Computed values

MACE-MPA-0 (machine-learned potential) run on Lu4Co2Sn5 in C2/m finished: volume per atom = 22.4 Å³ per atom
r2SCAN-L run on BaNiF6 (barium hexafluoronickelate(IV)) in No. 166, +3% biaxial strain in the (0001) plane finished: volume per atom = 14.0 Å³ per atom
revTPSS run on AuNi2ZrHf in No. 65, +2% biaxial strain in the (001) plane, other dimensions held (remark: doubtful) finished: DOS within ~0.2 eV of EF = 0.628 states/eV per atom
PET-MAD-S 1.6 (machine-learned potential) run on Al4GaP4As in No. 160, +3.6% shear strain between [0001] and [11-20] finished: E_strained − E_unstrained = 3.361 meV per atom, shearing stress = 1.452 GPa
PBEsol run on In5N2PAs2 in R3m finished: formation enthalpy = 0.06 eV/atom
PBEsol run on Cu7Fe in No. 139 finished: incompressibility = 168 GPa
GFN1-xTB (tight binding) run on Al2PAs in No. 122 finished: volume per atom = 21.4 Å³ per atom
r2SCAN+D3(BJ) run on Sc6SnTe10 in No. 166 finished: formation enthalpy = -1.26 eV/atom
r2SCAN run on Sn2NiCu4Ag in No. 25, -3% uniaxial strain along [010] finished: DOS within ~0.2 eV of EF = 0.328 states/eV per atom, E_strained − E_unstrained = 5.195 meV per atom, uniaxial stress (+ tensile, − compressive) = -3.985 GPa
rVV10 run on C8H4P2 in No. 14 (remark: doubtful: it relaxed to a cell whose proportions differ from the given one's by over 8%) finished: me* = 1.43 m₀
MACE-MPA-0 (machine-learned potential) run on NbGaBa2O6 in No. 123, -2.4% uniaxial strain along [100], other dimensions held finished: E_strained − E_unstrained = 7.043 meV per atom, uniaxial stress (+ tensile, − compressive) = -7.077 GPa
PBEsol run on TaV5SiC3 in No. 156 finished: DOS within ~0.2 eV of EF = 0.728 states/eV per atom, spin polarization P close to the Fermi level = -7.08 %, maximum site-projected spin moment = 0.332 μB
PBEsol run on CoCu8 in No. 139 finished: volume per atom = 11.3 Å³ per atom
optB88-vdW run on CaCd3O4 in No. 65, -0.5% biaxial strain in the (001) plane finished: volume per atom = 13.5 Å³ per atom
r2SCAN run on InGeP in No. 156, -0.75% biaxial strain in the (0001) plane finished: E_strained − E_unstrained = 1.458 meV per atom, average in-plane stress (tensile positive) = -1.161 GPa
MS-B86bl run on TiIn2RbCl6 in No. 146, +1.5% biaxial strain in the (0001) plane, other dimensions held finished: magnetization M = 0.10 μB per atom
r2SCAN run on NbCo2Pt in P4/mmm finished: DOS within ~0.2 eV of EF = 0.324 states/eV per atom, ⟨vF⟩ = 3.692 10⁵ m/s, spin polarization P close to the Fermi level = -45.50 %, Hill shear modulus = 139.1 GPa, Young's modulus E in the Hill approximation = 350.9 GPa, second-order elastic constant C11 = 401.7 GPa
r2SCAN+rVV10 run on HfSnSSe3 in No. 6 finished: volumetric mass density = 6.178 g/cm3, nearest-neighbor distance averaged over all atoms = 2.615 angstrom, cell length a = 6.162 angstrom, b lattice parameter = 3.737 angstrom, c-axis lattice parameter = 6.614 angstrom, angle β between the conventional lattice vectors a and c = 91.99 deg
LDA run on BiInSe2 in No. 123 (remark: doubtful) finished: DOS within ~0.2 eV of EF = 0.445 states/eV per atom, ⟨vF⟩ = 4.823 10⁵ m/s
PBEsol run on Al4Ga3NiCa2 in No. 115 finished: formation enthalpy = -0.36 eV/atom
r2SCAN run on SrO2 (strontium dioxide) in No. 62, +0.8% biaxial strain in the (001) plane finished: volume per atom = 17.5 Å³ per atom [expt.: unstrained SrO2 (I4/mmm): volume 13.76 Å³/atom (diffraction)]
PBEsol run on NaSbO3 (sodium metaantimonate) in No. 63 (remark: doubtful) finished: static εr = 14.2
PBEsol run on MnFe5Ni2 in I4/mmm finished: DOS within ~0.2 eV of EF = 1.410 states/eV per atom, spin polarization P close to the Fermi level = -30.18 %, maximum site-projected spin moment = 2.459 μB, MAE per atom (> 0 for easy axis) = -0.080 meV per atom, magneto-crystalline anisotropy energy (MAE) per volume (positive values favour an easy axis) = -1.169 MJ/m³, M_orb for the most magnetic atomic species = 0.046 μB
r2SCAN run on BiIrRbO6 in No. 149 finished: formation enthalpy = -0.98 eV/atom